Relaxed structures from a DFT study of Ag on Ga's site in GaN (P63mc)

They can include metastable forms and reference structures, such as a clean host or a free molecule. Learned potentials proposed many of the starting structures, and made any amorphous part.

The host's own cell (GaN), relaxed in HSE06 with the lattice held:
{"group": "P6_3mc", "cell": {"a": 3.184, "c": 5.184}, "sites": [["Ga", "2b", "1/3", "2/3", 0.9999], ["N", "2b", "1/3", "2/3", 0.3769]]}

The host's own cell (GaN), relaxed in DD-RSH-CAM with the lattice held:
{"group": "P6_3mc", "cell": {"a": 3.184, "c": 5.184}, "sites": [["Ga", "2b", "1/3", "2/3", 0.9998], ["N", "2b", "1/3", "2/3", 0.377]]}
